DFT results

Formula, Space group, Case, experiment, Functional, Remark, Result
Ag3BO3, R32, -2.4% uniaxial strain along [0001], -, GGA-PBEsol, "doubtful: the average over energy may be far from the value at the Fermi level itself, and can even change the other way", mean density of states in a window of roughly ±0.2 eV centred on E_F 0.230 states/eV per atom
Ti2ZrBa3O9, Pmm2, at 8 GPa, -, GGA-PBE, -, electron effective mass 0.73 m₀
Cu6TaTi, Pmm2, -, -, PET-MAD-S 1.6 (machine-learned potential), -, G_VRH 56.32 GPa; Hill-averaged Young's modulus 150.8 GPa; ν_H 0.339; longitudinal wave speed c_L in a polycrystal 4.836 km/s; isotropic aggregate V_S 2.388 km/s; Debye temperature derived from elastic moduli 341.0 K
WNb4C5, R-3m, on the lattice of Zr4WC5, -, r²SCAN, -, mean density of states in a window of roughly ±0.2 eV centred on E_F 0.492 states/eV per atom
TeSe, P3221, +1.6% biaxial strain in the (0001) plane, -, PBE+D3(BJ), -, atomic volume 28 Å³ per atom
GeSnS2Se2, -, two-dimensional structure, -, HSE, -, VBM depth below vacuum 6.3 eV
fluorite-type Ga2Pt, -, -, volume 17.21 Å³/atom (diffraction), GGA-PBE, -, atomic volume 18 Å³ per atom
GaLuO3, R32, -, -, r²SCAN, -, hole conductivity effective mass (directional harmonic mean) 1.976 m₀
Mg2PbSeTe2, Imm2, -1% uniaxial strain along [010], -, GGA-PBEsol, -, "E(ε) − E(0) 0.208 meV atom⁻¹; σ (uniaxial, tension positive) -0.191 GPa"
PtCo, Pm-3m, -, "PtCo (P4/mmm): ordered moment 1.7 μB (powder, for Co, neutron diffraction)", GGA-PBEsol, -, mean density of states in a window of roughly ±0.2 eV centred on E_F 1.704 states/eV per atom; average Fermi velocity 2.370 10⁵ m/s; spin polarisation of the electronic states near the Fermi level -82.73 %; largest on-site spin moment 1.907 μB
MgB2CrO6, R-3, -, -, PBE+U, -, E_form -2.7 eV per atom
Be, P63/mmc, "+1.6% biaxial strain in the (0001) plane, other dimensions held", -, PET-OMAD-S (machine-learned potential), -, E(ε) − E(0) 3.560 meV atom⁻¹; average in-plane stress (tensile positive) 4.458 GPa